rVV10 run on Ga1 Sb1 Se4 [P4̄2c] finished: elastic stiffness coefficient c13 = 8.79 GPa, elastic stiffness coefficient c33 = 20.58 GPa, elastic stiffness coefficient c44 = 6.08 GPa, Poisson's ratio ν_H in the Hill approximation = 0.347
DD-RSH-CAM run on Ba2 O6 Sn1 Zr1 [Fm3̄m], under an applied pressure of 2 GPa finished: calculated E_g (direct) = 7.298 eV; vs expt.: BaZr0.5Sn0.5O3 (alloy, Pm-3m) at ambient pressure: band gap = 4.2 eV (UV-vis diffuse reflectance at room temperature)
DFT-PBEsol run on ordered In₀.₂₅Al₀.₇₅P₀.₅As₀.₅ [P3m1] (remark: without LO-TO splitting) finished: maximum zone-center phonon frequency (no LO-TO splitting) = 430 cm-1
rev-vdW-DF2 run on As1 Cl1 Se1 [P6₃mc] finished: mean atomic volume = 24.2 Å^3/atom
DFT-r2SCAN run on Be1 Cd1 S4 Zn2 [R3m], +3% (0001) biaxial strain finished: unit-cell parameter a = 3.901 Å, lattice parameter c = 37.20 Å, ρ_calc = 3.865 g/cm³, avg. NN distance r_NN = 2.288 Å, minimum first-shell distance around S = 2.075 Å, longest center-to-vertex distance in the S coordination polyhedron = 2.519 Å
DFT-PBEsol run on ordered Sn₀.₅Ge₀.₅Se₀.₅Te₀.₅ [R3m], +3% (0001) biaxial strain, out-of-plane dimension fixed finished: energy relative to the unstrained structure = 16.34 meV/atom, mean in-plane normal stress in the tension-positive convention = 3.105 GPa
DFT-r2SCAN run on Ca3 In1 O1 [Pm3̄m] finished: formation enthalpy = -1.57 eV atom⁻¹
DFT-HSE06 run on Ag1 Ba2 N1 Ni1 [P4/mmm] finished: elastic stiffness coefficient c33 = 162.2 GPa, elastic stiffness coefficient c44 = 19.98 GPa, Poisson's ratio ν_H in the Hill approximation = 0.287, longitudinal sound speed in the polycrystalline material = 3.787 km/s, transverse elastic wave velocity in the polycrystal = 2.071 km/s, Θ_D (elastic) = 238.2 K
PET-OMat-S (machine-learned potential) run on In2CoNiSb2 [R3m], +1% biaxial strain in the (10-10) plane (remark: without LO-TO splitting) finished: maximum zone-center phonon frequency (no LO-TO splitting) = 182 cm-1
DFT-HSE06 run on Co1 Ge2 [Fm3̄m] finished: calculated bandgap = 0.00 eV; vs expt.: Co1 Ge2 (phase not stated): band gap = 0 eV (metallic, no gap)
DFT-PBEsol run on C2 V2 Zr1 [R3̄m] (remark: without LO-TO splitting) finished: maximum zone-center phonon frequency (no LO-TO splitting) = 613 cm-1
LDA (VWN) run on Cu2 Ni1 Rh1 [Fm3̄m], fixed RhNiZn₂ cell finished: magnetic moment per atom = 0.30 μB per atom
DFT-r2SCAN run on S1 Se2 Sn1 Te1 Zn3 [Cm] (remark: doubtful) finished: harmonic mean of the directional hole effective masses = 0.648 m₀
DFT-PBEsol run on SrPbCl4 [P4/mmm] finished: effective mass of electrons = 0.42 m₀
r2SCAN+rVV10 run on Nb6PtAg [Pm-3] finished: mean atomic volume = 17.6 Å^3/atom
DFT-r2SCAN run on ordered Sn₀.₁Ge₀.₃Si₀.₆ [R3m], +2.4% (0001) biaxial strain finished: unit-cell parameter a = 4.069 Å, lattice parameter c = 48.34 Å, ρ_calc = 3.629 g/cm³, avg. NN distance r_NN = 2.407 Å, minimum first-shell distance around Si = 2.349 Å, longest center-to-vertex distance in the Si coordination polyhedron = 2.537 Å
DD-PBE0 run on Al1 B1 N2 [Pmn2₁], -1.5% (001) biaxial strain finished: calculated bandgap = 6.11 eV
M06-2X run on Br6 Pd1 Se2 [P1̄] finished: calculated E_g (direct) = 5.006 eV
DFT-HSE06 run on Al1 O3 Sn1 [P3̄1m], fixed AlGeO₃ cell finished: calculated E_g (direct) = 4.242 eV
DFT-r2SCAN run on As1 B2 Sb1 [R3m], +2.4% (0001) biaxial strain finished: energy relative to the unstrained structure = 16.33 meV/atom, mean in-plane normal stress in the tension-positive convention = 6.553 GPa
SevenNet-0 (machine-learned potential) run on Al1 C1 Nb1 Zr1 [P3̄m1] finished: formation enthalpy = -0.60 eV atom⁻¹
r2SCAN+D3(BJ) run on ZrNb3S8 [P-3m1] finished: near-Fermi-level density of states (DOS, window half-width ≈ 0.4 eV) = 0.499 states/eV per atom
PET-OMat-S (machine-learned potential) run on InGa2P3 [I-4m2], +2.4% biaxial strain in the (001) plane finished: energy relative to the unstrained structure = 8.304 meV/atom, mean in-plane normal stress in the tension-positive convention = 2.425 GPa
DFT (LDA) run on Ag2 Ba1 Si2 [I4/mmm], +2% (110) biaxial strain finished: near-Fermi-level density of states (DOS, window half-width ≈ 0.2 eV) = 0.351 states/eV per atom, energy relative to the unstrained structure = 7.479 meV/atom, mean in-plane normal stress in the tension-positive convention = 2.895 GPa